Calculated properties

compound	symmetry	method	V/N [Å3/atom]	experimental value
ClNdTe	P4/nmm	r²SCAN+rVV10	27.1	-
LuB2C2	P4/mbm	r²SCAN	9.7	volume = 9.76 Å³/atom (diffraction)
CsFeI3	C2/c	r²SCAN+U+rVV10	38.6	-
rhombohedral cadmium titanate	-	r²SCAN	11.8	volume = 11.85 Å³/atom (diffraction)
In2Te6Zn3	R3	r²SCAN+rVV10	31.5	-
AlH4Th2	I4/mcm	r²SCAN	13.6	-
silver chromium diselenide (AgCrSe2)	R3m	r²SCAN	20.0	volume = 20.66 Å³/atom (4 K, diffraction)
CuO7Y4	C2/m	r²SCAN	12.9	-
TaS5	P21/m	r²SCAN+rVV10	21.4	-
Ag2GaInSe2Te2	C2	r²SCAN+rVV10	28.8	-
CaCu2O4	Pmna	r²SCAN	12.2	-
BaY2O4	Cmcm	r²SCAN	15.8	-
BCaO4Y	Pnma	r²SCAN	12.8	-
NSSb	P21/c	r²SCAN+rVV10	30.4	-
2H-tungsten disulfide	-	r²SCAN+rVV10	18.3	volume = 17.68 Å³/atom (diffraction)
Cr2MoO6	P42/mnm	r²SCAN+U	10.3	-
AuO6Sm3	P-1	r²SCAN	14.4	volume = 14.46 Å³/atom (diffraction)
CoCrFeO4	Imma	r²SCAN+U	10.4	-
Ca3(BO3)As	P63/mmc	r²SCAN	16.9	-
B2MnO4	P21/c	r²SCAN+U	8.3	-
Ca6SSe5	C2/m	r²SCAN+rVV10	25.3	-
ordered MgSe0.5S0.5	P-4m2	r²SCAN	24.4	-
MnS3Y	Pnma	r²SCAN	19.6	-
O11Sr6Ta2	P1	r²SCAN	15.4	-
AsNaTe2Zr2	R-3m	r²SCAN+rVV10	24.9	-
Br10PdY6	P-1	r²SCAN+rVV10	30.8	-
Ga4MnO8	C2/m	r²SCAN+U	10.9	-
CRe2SiTb	Cmcm	r²SCAN	15.5	-
Ba2SrTe3	P-3m1	r²SCAN+rVV10	41.0	-
B3Ba3InO9	R-3	r²SCAN	13.8	-
Ni(NO3)2·2H2O	P21/c	r²SCAN+U+rVV10	9.1	-
NaEuS2	R-3m	r²SCAN	23.8	-